We ran rev-vdW-DF2 on tetragonal CdKTl (P4/nmm, tetragonal) and found that its cell volume per atom is 34.3 Å^3/atom.
When ilmenite-type CoO3Ti is calculated with harmonic phonons (r2SCAN+U, with PBEsol+U's Born charges), the lowest q = 0 optical phonon wavenumber at the r2SCAN+U level (negative for an unstable mode) is 166 1/cm, the highest Γ-point phonon frequency without LO-TO splitting (r2SCAN+U) is 694 1/cm, the r2SCAN+U frequency of the lowest cell-doubling zone-boundary phonon (imaginary modes listed as negative) is 117 1/cm, the imaginary soft-mode frequency from r2SCAN with a Hubbard U correction (most negative value, 0 if none) is 0 1/cm, the phonon ω_max (r2SCAN+U) is 753 1/cm and the r²SCAN+U mean phonon frequency ⟨ω⟩ is 368 1/cm. Experimentally, CoO3Ti (R-3) has a highest zone-centre phonon of 693 cm⁻¹ (ilmenite, single crystal, 300 K, polarized Raman scattering).
We ran DFT-PBE on tetragonal Ca2Cd3 (P4/mbm, tetragonal) and found that its cell volume per atom is 28.4 Å^3/atom.
When orthorhombic Ca2S4Sn (Cmmm, orthorhombic) is calculated with r2SCAN+rVV10, the calculated bandgap is 1.44 eV. As measured, Ca2S4Sn (orthorhombic) has a band gap of 2.32 eV.